Simulation summary

Hf2ZrTi2S10 in C2/m, freestanding sheet, 2-layer slab / HSE06+D3(BJ) / calculated minimum direct band gap 1.362 eV
ordered Sr0.5Ca1.5Ge (110) in Pmc2_1, 8.5 Å thick film / r2SCAN+rVV10 / calculated minimum direct band gap 0.301 eV
LiInI4O12 in P-1, freestanding sheet, 2-layer slab / HSE06+D3 / calculated minimum direct band gap 4.806 eV [experiment: bulk LiInI4O12 (P-1): band gap = 4.27 eV (optical diffuse reflectance)]
Ca4GeS5, slab model of the (100) surface, film thickness ~9 Å, plane indexed on the ordered lattice, Zn replacing the outermost Ca atoms / BLYP / calculated minimum direct band gap 2.584 eV
In2GaAs3 (100) in Cmc2_1, 12.3 Å thick film / HSE06 / calculated minimum direct band gap 1.421 eV
ordered CdSe0.5Te0.5 (110) in Pmc2_1, 11.5 Å thick film / HSE06 / calculated minimum direct band gap 1.987 eV
B4CO4, slab model of the (110) surface, film thickness ~12 Å, plane indexed on the ordered lattice, Se replacing the outermost O atoms / BLYP / calculated minimum direct band gap 1.537 eV
TaNbP2 in Pc, (010) surface, 9.4 Å film / HSE06 / calculated minimum direct band gap 0.418 eV
Cd6Se5Te in P31m, (10-10) surface, 13.1 Å film / PBEsol / calculated minimum direct band gap 1.260 eV
CaO4Cl2 in Ccce / r2SCAN+D3(BJ) / calculated minimum direct band gap 3.009 eV
CsCuS in Cmcm, (100) surface, 7.9 Å film / HSE06 / calculated minimum direct band gap 1.290 eV
AgHS (110) in Ama2, 4.3 Å thick film / HSE12s / calculated minimum direct band gap 3.764 eV
TiGeO4 in C2/m / HSE06 / calculated minimum direct band gap 4.902 eV
ZnPbF6 (10-10) in R-3, 4.6 Å thick film / sX-LDA / calculated minimum direct band gap 1.764 eV
AlP in P4_2/mnm / HISS / calculated minimum direct band gap 2.943 eV [experiment: AlP (F-43m): smallest direct gap = 3.6 eV (298 K, at zone centre)]
WMo2S3Te3 in Cm / rVV10 / calculated minimum direct band gap 0.781 eV
chalcopyrite CdSnSb2 (110), 9.2 Å thick film / LDA / calculated minimum direct band gap 0.625 eV
YAgSSe (10-11) in R-3m, 11.2 Å thick film / HISS / calculated minimum direct band gap 2.577 eV
IrSb2 (010) in P2_1/c, 13.1 Å thick film / SCAN+rVV10 (remark: doubtful: the gap is so narrow that the bands may be crossed or inverted) / calculated minimum direct band gap 0.290 eV
rock-salt AgCl / r2SCAN / calculated minimum direct band gap 3.530 eV [experiment: smallest direct gap = 5.15 eV]
HfS2 in R-3m, freestanding sheet, 2-layer slab / r2SCAN+D3(BJ) / calculated minimum direct band gap 2.375 eV
Pb5SnTe6 in C2/m, (010) surface, 20.4 Å film / BEEF-vdW / calculated minimum direct band gap 0.582 eV
Cd4HgSe5 in I-4m2, (100) surface, 8.6 Å film / HSE06 / calculated minimum direct band gap 1.911 eV
BaSn2O3 in Imma / HSE06 / calculated minimum direct band gap 1.443 eV
TlCl2Br in Cm / r2SCAN-L / calculated minimum direct band gap 2.110 eV
PbGe2Br6 in C2/m, freestanding sheet, 1-layer-thick film / HSE06 / calculated minimum direct band gap 3.529 eV / harmonic mean of the directional hole effective masses 1.318 mₑ
KCuTe, slab model of the (11-20) surface, film thickness ~11 Å, plane indexed on the ordered lattice, Rb replacing the outermost K atoms / HSE06 / calculated minimum direct band gap 2.236 eV
FrLuS2 (11-20) in P6_3/mmc, 6.0 Å thick film / HSE06 / calculated minimum direct band gap 2.626 eV
BeHgZnS3 (100) in Imm2, 7.4 Å thick film / r2SCAN / calculated minimum direct band gap 1.650 eV
Ca2BN2Cl (001) in Pnma, 9.0 Å thick film / HSE06 / calculated minimum direct band gap 0.821 eV [experiment: bulk Ca2BN2Cl (Pnma): band gap = 3.99 eV (powder, diffuse reflectance)]
MgAg2GeSe4 in I-4, (100) surface, 5.9 Å film / HSE06 / calculated minimum direct band gap 2.759 eV
Si3Ge2Sn (100) in I-4m2, 4.0 Å film with H-terminated surfaces / HSE06 / calculated minimum direct band gap 2.011 eV / surface formation energy with respect to the bulk and H2 molecules 0.191 J m⁻²